Simulation summary

AlB2-type tantalum diboride (P6/mmm) by WC → D(E) averaged from about 0.2 eV below to about 0.2 eV above EF 0.341 states/eV per atom, ⟨vF⟩ 8.716 10⁵ m/s
tantalum diselenide (P6_3/mmc) by PBE+D3(BJ) → D(E) averaged from about 0.2 eV below to about 0.2 eV above EF 0.814 states/eV per atom, free-carrier plasma energy averaged over all directions 2.826 eV, ħω_p,ab 3.341 eV, ωp ∥ c 1.281 eV, orientationally averaged ρλ figure of merit 17.39 10⁻¹⁶ Ω m², resistivity–mean free path product in the basal plane 12.41 10⁻¹⁶ Ω m²; vs measured: plasma energy 0.746 eV (single crystal, along c, polarised reflectivity), plasma energy 0.746 eV (along c, from the spectral weight below 2,000 cm⁻¹, by infrared reflectivity, on a single crystal)
alpha-iron, relaxed from Fmmm by LDA → D(E) averaged from about 0.2 eV below to about 0.2 eV above EF 0.975 states/eV per atom, ⟨vF⟩ 3.993 10⁵ m/s, spin polarisation of the electronic states near the Fermi level 44.52 %, maximum spin magnetic moment on a single atom 2.202 μB; vs measured: ordered moment 2.2 μB (for Fe, polarized neutron diffraction)
TiWRu2 (P4/mmm) by r²SCAN → D(E) averaged from about 0.2 eV below to about 0.2 eV above EF 0.669 states/eV per atom, ⟨vF⟩ 4.652 10⁵ m/s
ordered ZnS0.5Se0.5 (R-3m) by GGA-PBE → D(E) averaged from about 0.2 eV below to about 0.2 eV above EF 0.209 states/eV per atom, ⟨vF⟩ 3.984 10⁵ m/s
cubic zirconium carbide by LDA → D(E) averaged from about 0.2 eV below to about 0.2 eV above EF 0.152 states/eV per atom, ⟨vF⟩ 5.581 10⁵ m/s
SrCo2As2 (I4/mmm) by SCAN → D(E) averaged from about 0.2 eV below to about 0.2 eV above EF 0.870 states/eV per atom
cubic vanadium carbide by LDA → D(E) averaged from about 0.2 eV below to about 0.2 eV above EF 0.533 states/eV per atom, ⟨vF⟩ 4.869 10⁵ m/s
Hg3SnSe2Te2 (Pmmm) by r²SCAN → D(E) averaged from about 0.2 eV below to about 0.2 eV above EF 0.270 states/eV per atom
CsCl-type LuAu, biaxially strained by +3% in the (001) plane by WC (remark: doubtful: the k-mesh, or the interpolation on it, may be too coarse) → D(E) averaged from about 0.2 eV below to about 0.2 eV above EF 0.498 states/eV per atom
Nb2CAs MAX phase (P63/mmc), +1.5% biaxial strain in the (0001) plane by GGA-PBEsol → D(E) averaged from about 0.2 eV below to about 0.2 eV above EF 0.332 states/eV per atom, E(ε) − E(0) 5.869 meV atom⁻¹, average in-plane normal stress (+ tensile, − compressive) 4.835 GPa
Zr2CSi (R-3m), under 2 GPa by GGA-PBE → D(E) averaged from about 0.2 eV below to about 0.2 eV above EF 0.350 states/eV per atom
LaPd2 (P6/mmm) by GGA-PBEsol → D(E) averaged from about 0.2 eV below to about 0.2 eV above EF 0.615 states/eV per atom, ⟨vF⟩ 4.151 10⁵ m/s
RuNi2Cu (R3m) by WC → D(E) averaged from about 0.2 eV below to about 0.2 eV above EF 1.289 states/eV per atom, ⟨vF⟩ 2.575 10⁵ m/s, spin polarisation of the electronic states near the Fermi level -16.46 %, maximum spin magnetic moment on a single atom 0.360 μB
In2PbGeO4 (P-3m1), at 4 GPa by LDA → D(E) averaged from about 0.2 eV below to about 0.2 eV above EF 0.383 states/eV per atom
molybdenum mononitride (P6_3/mmc), uniaxially strained by +0.8% along [0001] by GGA-PBEsol → D(E) averaged from about 0.2 eV below to about 0.2 eV above EF 0.380 states/eV per atom, E(ε) − E(0) 1.323 meV atom⁻¹, uniaxial stress (tension positive) 5.663 GPa